crystal, space group, case, lab value, functional, computed bandgap [eV]
Cd3Mg3Se5Te, No. 156, -, -, DFT (LDA), 0.26
C3Cl3N3, C2/c, -, -, DFT (LDA), 3.34
In2PbF4, I4/mmm, -, -, GW (G₀W₀@PBEsol), 2.32
GaPt6Ge, No. 121, "(001) biaxial strain, ε∥ = +1.6%, ε⊥ = 0", -, PBEsol+SOC, 0.00
HfCuN2, No. 141, -, -, TASK, 0.00
PtHf3S2Se6, No. 10, -, -, HSE06+D3, 0.88
C5H3At2N, Fmm2, on the lattice of C5H3I2N, -, DD-PBE0, 3.96
InFeLu2, No. 123, cell parameters taken from Sc2FeIn, -, DFT-PBEsol, 0.00
Al3PtNi2, No. 156, +0.5% (10-10) biaxial strain, -, HLE17, 0.00
Al2NiFe2B2, No. 65, -, -, DFT-PBEsol, 0.00
MoNb2O8, No. 35, "under uniaxial strain of -3.6% in the [010] direction, other dimensions fixed", -, DFT-PBEsol, 1.32
LiPtLa2, No. 26, cell parameters taken from La2PtPd, -, DFT-PBEsol, 0.00
W2TaS4Se2, No. 156, -, -, rMGGAC, 0.00
BeSiN2, Pmn21, -, -, HSE06@PBE, 5.39
MoNbS4, No. 160, +4.5% [11-20]/[1-100] shear strain, -, HISS, 0.00
wurtz-kesterite ZnCu2SiS4, -, -, "ZnCu2SiS4 (phase not stated): optical gap = 3.25 eV (300 K, unpolarized light, optical absorption)", hybrid DFT (HSE06), 3.12
Al8Cu3Ti, No. 21, under 12 GPa pressure, -, TM, 0.00
Pb2AuPtLa, No. 129, -, -, WC, 0.00
In5Au3Ag3Sn, No. 156, -, -, HSEsol, 0.00
CoHf2Ge, No. 11, -, -, hybrid DFT (HSE06), 0.00
CrSnInCl6, No. 143, +1.5% [1-100]/[11-20] shear strain, -, hybrid DFT (HSE06), 2.74
Ti4CdMg3N8, No. 1, -, -, DFT (r2SCAN), 2.49
W2TiMoTe8, P3m1, +1.6% uniaxial strain along [1-100], -, rev-vdW-DF2, 0.00
CdMnTe2, Cm, -1% biaxial strain in the (001) plane, "unstrained CdMnTe2 (alloy, F-43m): band gap = 2.1 eV (293 K, optical absorption edge)", DFT-PBEsol, 0.88
PdP2, No. 205, -, PdP2 (C2/c): band gap = 0.65 eV, rSCAN, 0.15
XeN2O4F2, No. 2, -, -, r2SCANh, 3.33
MgCdHg2Se4, Pmm2, -, -, hybrid DFT (HSE06), 1.07
Zn3Cd5S7Te, No. 8, -, -, CAM-B3LYP, 4.62
Xe, Im-3m, -, Xe (Fm-3m): band gap = 9.3 eV (exciton series limit in absorption and reflection), DD-r2SCANH, 10.09
Zn2NiIr2OsTa2, No. 21, C222 ordering, -, DFT-PBEsol, 0.00
AuSrSeF, No. 129, -, -, hybrid DFT (HSE06), 1.18
chalcopyrite CdSiAs2, -, "(100) biaxial strain, ε∥ = -2.25%, ε⊥ = 0", unstrained CdSiAs2 (I-42d): band gap = 1.52 eV, DFT (r2SCAN), 1.31